{"compound": "Sn2PtSSe5", "space_group": "P3m1", "system": "at 4 GPa", "method": "HSE06", "calculated band gap [eV]": 0.33}
{"compound": "trigonal AgRh2Ru3", "space_group": "#156", "method": "LDA (VWN)", "calculated band gap [eV]": 0.00}
{"compound": "monoclinic BiAgBaTe3", "space_group": "#11", "method": "r2SCAN", "calculated band gap [eV]": 0.94}
{"compound": "tetragonal ZnNi2Sc3", "space_group": "#123", "method": "LDA", "calculated band gap [eV]": 0.00}
{"compound": "HfTaSi2CGe3", "space_group": "Cm", "method": "HSE06", "calculated band gap [eV]": 0.00}
{"compound": "rhombohedral ZnScInO4", "space_group": "#160", "method": "DD-r2SCANH", "calculated band gap [eV]": 4.14}
{"compound": "trigonal NiSe2", "space_group": "#164", "system": "+2.4% isotropic strain within the (0001) plane", "method": "mBEEF", "calculated band gap [eV]": 0.00}
{"compound": "CaMg2S3", "space_group": "Immm", "method": "TASK", "calculated band gap [eV]": 4.33}
{"compound": "Ba2CaAl", "space_group": "P4mm", "method": "OFR2", "calculated band gap [eV]": 0.00}
{"compound": "tetragonal Rb4OBr2", "space_group": "#139", "method": "HSE06", "calculated band gap [eV]": 1.73}
{"compound": "tetragonal SnZnCdSe4", "space_group": "#82", "method": "HSEsol", "calculated band gap [eV]": 1.68}
{"compound": "LaAg2Ga2", "space_group": "I4/mmm", "method": "PBEsol", "calculated band gap [eV]": 0.00}
{"compound": "Cs2AgTlCl5F", "space_group": "I4mm", "method": "evGW@r2SCAN", "calculated band gap [eV]": 1.87}
{"compound": "wurtzite ZnTe", "system": "+3.38% shear deformation between [1-100] and [11-20]", "method": "M08-SO", "calculated band gap [eV]": 3.63, "experiment": "ZnTe (P63mc): band gap 2.3 eV (nanostructure, micro-photoluminescence of single nanowires at room temperature)"}
{"compound": "orthorhombic ThMg2S4", "space_group": "#65", "method": "HSE06", "calculated band gap [eV]": 3.13}
{"compound": "cubic RuLuLiH6", "space_group": "#216", "method": "HSE06", "calculated band gap [eV]": 4.14}
{"compound": "InBiS2", "space_group": "C2/m", "method": "HSE06", "calculated band gap [eV]": 0.00}
{"compound": "MgZrCuAg", "space_group": "F-43m", "system": "on the lattice of MgZrAuAg", "method": "HISS+SOC", "calculated band gap [eV]": 0.00}
{"compound": "orthorhombic ordered Cs0.5Rb1.5NiO2", "space_group": "#38", "method": "HSE06", "calculated band gap [eV]": 3.82}
{"compound": "BeO", "space_group": "P42/mnm", "system": "+2.4% biaxial strain in the (001) plane, other dimensions held", "method": "r2SCAN+rVV10", "calculated band gap [eV]": 7.59, "experiment": "unstrained BeO (P63mc): band gap 10.6 eV"}
{"compound": "chalcopyrite CuBSe2", "space_group": "#122", "system": "-3% isotropic strain within the (100) plane", "method": "revTPSS", "calculated band gap [eV]": 1.23}
{"compound": "orthorhombic SnCu2Te3", "space_group": "#44", "system": "P = 3 GPa", "method": "SCAN", "calculated band gap [eV]": 0.00}
{"compound": "orthorhombic Cu3PtRh2", "space_group": "#38", "method": "optB88-vdW", "calculated band gap [eV]": 0.00}
{"compound": "tetragonal Cu2MgSiS4", "space_group": "#121", "system": "+0.75% isotropic strain within the (001) plane", "method": "ωB97X", "calculated band gap [eV]": 7.73, "experiment": "unstrained Cu2MgSiS4 (Pmn21): band gap 3.2 eV (powder, UV/Vis/NIR diffuse reflectance)"}
{"compound": "orthorhombic CdAu2SiS4", "space_group": "#31", "method": "r2SCAN+SOC", "calculated band gap [eV]": 1.71}
{"compound": "rhombohedral Cu3K2RbAsP", "space_group": "#160", "method": "r2SCAN+D4", "calculated band gap [eV]": 1.41}
{"compound": "tetragonal Sc2Sr3O5Te", "space_group": "#123", "method": "r2SCAN+rVV10", "calculated band gap [eV]": 2.69}
{"compound": "rhombohedral AlInZn3Se6", "space_group": "#146", "method": "r2SCAN+D4", "calculated band gap [eV]": 1.85}
{"compound": "LuWO4", "space_group": "P2/c", "method": "LDA", "calculated band gap [eV]": 0.00}
{"compound": "orthorhombic ordered Cd0.2Hg0.8S", "space_group": "#44", "method": "HSE06", "calculated band gap [eV]": 0.70}
{"compound": "chalcopyrite ZnGeP2", "space_group": "#122", "method": "HSE12", "calculated band gap [eV]": 2.14, "experiment": "band gap 2.0 eV (single crystal, absorption edge and electroreflectance)"}
{"compound": "tetragonal InPd3Pt4", "space_group": "#139", "system": "at the lattice parameters of Pt4Pd3Al", "method": "LDA", "calculated band gap [eV]": 0.00}